{"formula": "Ga2AlAs3", "sg": "C222", "xc": "HSE", "computed minimum direct band gap [eV]": 1.779}
{"formula": "tetragonal Mo₂B", "sg": "I4/mcm", "case": "+1.5% (100) biaxial strain", "xc": "r²SCAN", "mean atomic volume [Å³/atom]": 12.4, "measured": "unstrained Mo2B (I4/mcm): volume 12.15 Å³/atom (diffraction)"}
{"formula": "BaCa₂NP", "sg": "P4/mmm", "xc": "DFT-LDA", "formation energy [eV per atom]": -1.17}
{"formula": "MgCu2SiSe4", "sg": "Pmn21", "case": "+3% biaxial strain in the (010) plane", "xc": "GGA-PBEsol", "computed band gap [eV]": 0.66}
{"formula": "Pd₇Pb", "sg": "Fm3̄m", "xc": "GFN1-xTB (tight binding)", "remark": "without LO-TO splitting", "maximum zone-center phonon frequency (no LO-TO splitting) [1/cm]": 190}
{"formula": "H₅NCl₂", "sg": "Imm2", "xc": "rev-vdW-DF2", "formation energy [eV per atom]": -0.62}
{"formula": "NiSeO4", "sg": "Cmcm", "xc": "CHGNet 0.3.0 (machine-learned potential)", "remark": "not the ground state", "mean atomic volume [Å³/atom]": 12.2, "measured": "volume 11.58 Å³/atom (diffraction)"}
{"formula": "CsInI3", "sg": "R-3", "case": "-0.75% biaxial strain in the (0001) plane", "xc": "GGA-PBEsol", "strain perpendicular to the (0001) plane [%]": 0.932}
{"formula": "HfWS₂Te₂", "sg": "P3m1", "xc": "HSE", "remark": "doubtful: it includes the strain energy of another functional's geometry", "formation energy [eV per atom]": -0.68}
{"formula": "BaHSeI", "sg": "P6₃mc", "case": "lattice fixed to that of BaHSI", "xc": "MS-B86bl", "electron effective mass m* [m_e]": 0.81}
{"formula": "GeSb₂Te₄", "sg": "R3̄m", "case": "+4.5% biaxial strain in (0001), no Poisson relaxation", "xc": "revTPSS", "near-Fermi-level density of states (DOS, window half-width ≈ 0.2 eV) [states/eV per atom]": 0.410}
{"formula": "B2 IrAl", "sg": "Pm3̄m", "case": "under uniaxial strain of +3% in the [110] direction", "xc": "GGA-PBEsol", "Fermi velocity averaged over the Fermi surface [10⁵ m/s]": 3.669, "total energy per atom referenced to zero strain [meV/atom]": 11.85, "axial stress under uniaxial loading (tensile positive) [GPa]": 9.191}
{"formula": "CuBC₄N₄", "sg": "P4̄3m", "case": "-2% (110) biaxial strain", "xc": "HSE", "computed band gap [eV]": 4.77}
{"formula": "BiOF", "sg": "R3̄m", "case": "[11̄00]–[0001] shear strain: +3%", "xc": "HSE06+D3", "computed minimum direct band gap [eV]": 4.471, "total energy per atom referenced to zero strain [meV/atom]": 1.519, "τ [GPa]": 1.002, "measured": "unstrained BiOF (P4/nmm): band gap 3.4 eV"}
{"formula": "NbCo₄Ti₅", "sg": "P4/mmm", "xc": "WC", "remark": "doubtful: it includes the strain energy of another functional's geometry", "formation energy [eV per atom]": -0.32}
{"formula": "Zr₂PtCo₃Si₄", "sg": "P4̄m2", "xc": "AM05", "near-Fermi-level density of states (DOS, window half-width ≈ 0.2 eV) [states/eV per atom]": 0.490}